First-principles data

formula; symmetry; system; theory; remark; result; observed
Al2InGa3As6; P31m; -; HSE06@PBE; -; calculated band gap 1.16 eV; -
Mo2ReS3Se3; -; two-dimensional crystal, biaxial in-plane strain ε = -0.75%; r²SCAN; doubtful: the average over energy may be far from the value at the Fermi level itself, and can even change the other way; electronic density of states near the Fermi level (within about 0.2 eV) 0.558 states/eV per atom; -
trigonal Zn5HgSe5Te; No. 156; at the lattice parameters of Cd5HgSe5Te; PBEsol; -; "⟨dNN⟩ 2.619 Å; average distance from the Zn site to its 4 nearest neighbors 2.655 Å"; -
tetragonal VPd3; No. 139; -; WC; -; "electronic density of states near the Fermi level (within about 0.2 eV) 0.982 states/eV per atom; spin polarization ratio near the Fermi energy 66.58 %; largest single-site spin moment (m_max) 0.983 μ_B"; -
monoclinic AlB5N6; No. 8; -; LDA; -; "shortest B nearest-neighbour distance 1.489 Å; longest B–neighbour distance in the first coordination sphere 1.628 Å"; -
monoclinic ordered Hf0.25Zr0.75N; No. 12; -; vdW-DF-cx; doubtful: it includes the strain energy of another functional's geometry; E_f -2.20 eV/atom; -
trigonal GeGaSb3Te7; No. 156; -; r²SCAN; doubtful: it includes the strain energy of another functional's geometry; E_f -0.12 eV/atom; -
orthorhombic Nd2NiO4; No. 69; -; rigid-ion Morse (force field); -; average volume per atom 13.5 Å³ per atom; Nd2NiO4 (Cmce): volume = 12.98 Å³/atom (diffraction)
wurtzite aluminum arsenide; -; (0001) biaxial strain, ε = +2%; CHGNet 0.3.0 (machine-learned potential); without LO-TO splitting; maximum zone-center phonon frequency (no LO-TO splitting) 241 1/cm; unstrained AlAs (zinc blende, F-43m): highest zone-centre phonon = 363 cm⁻¹ (Raman)
Zr2SeTe3; P3m1; -; PBE+D3(BJ); -; E_f -0.87 eV/atom; -
hexagonal ordered In0.5Ga0.5Te; No. 187; -; PBE0@PBE; -; calculated Eg^dir 1.470 eV; -
tetragonal ordered Hf0.5Zr0.5O2; No. 123; -; PBE; -; average volume per atom 11.0 Å³ per atom; -
monoclinic RuCo5Ni; No. 8; uniaxially strained by +1.2% along [010]; PET-OMat-S (machine-learned potential); -; "strain energy 1.240 meV atom⁻¹; tension-positive uniaxial stress 2.834 GPa"; -
rutile hafnia; -; +1.6% (001) biaxial strain, out-of-plane dimension fixed; GW (G0W0@PBE); -; calculated Eg^dir 5.635 eV; unstrained HfO2 (monoclinic, P21/c): smallest direct gap = 5.61 eV (powder, 300 K, diffuse reflectance)
wurtzite GaN; P63mc; +1.5% biaxial strain in the (0001) plane; GW (G0W0@PBE); -; calculated Eg^dir 2.887 eV; unstrained GaN (wurtzite, P63mc): band gap = 3.4 eV (at Γ)
rhombohedral AgScF4; No. 166; -; r²SCAN; -; "crystallographic density Dx 4.846 g cm⁻³; ⟨dNN⟩ 2.153 Å; cell length a 3.739 Å; c-axis lattice parameter 19.42 Å; average distance from the Ag site to its 8 nearest neighbors 2.559 Å"; -